Within r2SCAN+rVV10, monoclinic Y₃IrI₃ (P2₁/m, No. 11) is found to have a maximum directional plasma frequency ωp,max of 2.18 eV and a largest minus smallest principal plasma frequency of 1.83 eV.
Within r2SCAN+rVV10, orthorhombic GeSiAs₂Se₂ (Pnna, No. 52) (remark: without LO-TO splitting) is found to have a highest-frequency Γ mode without LO–TO splitting of 457 cm⁻¹.
orthorhombic TaOF₃ (Cmcm, No. 63) was studied in HSE06, where its computed E_gap equals 6.0 eV.
Within r2SCAN, rhombohedral Rh₄Si₃P (R3, No. 146) is found to have a formation energy of -0.7 eV per atom.
orthorhombic TlAgSe (Pnma, No. 62) was studied in r2SCAN+rVV10, where its lowest zone-centre optical mode frequency equals 24 cm⁻¹, its max. Gamma-point phonon frequency (incl. LO/TO splitting) equals 162 cm⁻¹ and its average frequency ω_avg of the polar lattice vibrations equals 53 cm⁻¹.
Within Boltzmann equation in PET-MAD, on a structure that the potential relaxed and DFT didn't, hexagonal LuIn₂Ga₃O₉ (P6₃cm, No. 185) (temperature: 300) is found to have a Tr(κL)/3 at 300 K (BTE, ML interatomic potential) of 12.53 W/m-K, a κL along the highest-κL direction (BTE, MLIP, 300 K) of 15.40 W/m-K, a phonon thermal conductivity κph in the direction where it is lowest, from the Boltzmann equation with an ML potential at 300 K of 11.09 W/m-K, a lattice thermal conductivity anisotropy ratio κ_max/κ_min at 300 K (BTE, machine-learned potential) of 1.39, an average lattice thermal conductivity without isotope scattering at 300 K from the Boltzmann transport equation with a machine-learned interatomic potential of 12.66 W/m-K and a mean ratio of phonon linewidth to phonon frequency at 300 K from the Boltzmann equation with MLIP force constants of 1.6 %.
Within PBEsol, cubic Ta₂ReRu (Fm3̄m, No. 225) is found to have a ρ_max/ρ_min over crystal directions of 1.00, an intrinsic (phonon-limited) resistivity along the easy transport direction at 300 K of 29.32 μΩ-cm, a ρ(300 K) for 8 nm × 8 nm wire of 42.1 μΩ-cm, a τ_Drude(300 K) of 5.7 fs, a plasma frequency (PBEsol) of 5.39 eV and a phonon-limited electrical resistivity at 77 K from the Ziman formula of 4.88 μΩ-cm.
LiAgBr2 (R-3m) was studied in a fit to the RPA's screening (on r2SCAN's bands), where its screening parameter μ equals 1.26 Å⁻¹.
tetragonal LaNi₂P₂ (I4/mmm, No. 139) was studied in PBEsol, at 300 K with vibrations, where its PBEsol volume at 300 K including vibrational effects equals 15.15 Å^3/atom. In experiments on it, the volume is 15.47 Å³/atom (diffraction).
Within r2SCAN, monoclinic K₂NaNb₂O₂(PO₄)₃ (Cc, No. 9) is found to have a formation energy of -2.6 eV per atom.
orthorhombic Pd₄PbAs₃ (Imm2, No. 44) was studied in r2SCAN, where its formation energy equals -0.3 eV per atom.
Within r2SCAN+rVV10, orthorhombic BeICl (I2₁2₁2₁, No. 24) is found to have a volume per atom of 27 Å^3/atom.